{"formula": "In₂GaAs₃", "sg": "No. 44", "xc": "DFT-LDA", "ΔE_f [eV per atom]": -0.24}
{"formula": "In4Se3S", "sg": "P3m1", "case": "+1% biaxial strain in the (0001) plane", "xc": "PBE0@PBE", "calculated smallest direct gap [eV]": 1.529}
{"formula": "Bi₄Sb₂Te₅Se", "sg": "No. 156", "case": "+3% equibiaxial strain in (0001), other strain components zero", "xc": "DFT-LDA", "remark": "doubtful: the gap is so narrow that the bands may be crossed or inverted", "calculated smallest direct gap [eV]": 0.115}
{"formula": "Mo2SeTe3", "sg": "P3m1", "case": "-3% uniaxial strain along [0001]", "xc": "hybrid DFT (HSE06)", "calculated band gap [eV]": 0.79}
{"formula": "InGa2N3", "sg": "Cm", "xc": "PW91", "remark": "doubtful", "harmonic average of the effective mass of holes over crystal directions [m0]": 0.190}
{"formula": "In₃PAs₂", "sg": "No. 44", "xc": "DFT (r2SCAN)", "remark": "doubtful: it includes the strain energy of another functional's geometry", "ΔE_f [eV per atom]": -0.39}
{"formula": "AlCu", "sg": "No. 123", "case": "+2.25% (001) biaxial strain", "xc": "MACE-MPA-0 (machine-learned potential)", "remark": "without LO-TO splitting", "highest Γ-point phonon frequency [1/cm]": 234}
{"formula": "demicheleite-(Cl) (BiSCl)", "sg": "Pnma", "case": "+3% uniaxial strain along [001]", "xc": "PBE+D3(BJ)", "strain energy per atom [meV per atom]": 0.670, "uniaxial stress σ (positive in tension) [GPa]": 0.298}
{"formula": "CoFe₃", "sg": "No. 123", "case": "+1.5% (001) biaxial strain", "xc": "MACE-MPA-0 (machine-learned potential)", "atomic volume [Å³ per atom]": 11.9}
{"formula": "tetragonal potassium hexabromostannate", "sg": "No. 128", "case": "-2.4% (001) biaxial strain", "xc": "MACE-MPA-0 (machine-learned potential)", "atomic volume [Å³ per atom]": 35.1}
{"formula": "ordered Mg₀.₂₅Zn₀.₇₅O", "sg": "No. 156", "case": "+3% (0001) biaxial strain", "experiment": "Mg0.25Zn0.75O (alloy, wurtzite, P63mc): band gap = 3.8 eV (film, 300 K, optical absorption)", "xc": "PBE+D4", "calculated band gap [eV]": 1.10}
{"formula": "matlockite-type SrFBr", "xc": "DFT (r2SCAN)", "effective mass of electrons [m0]": 0.52}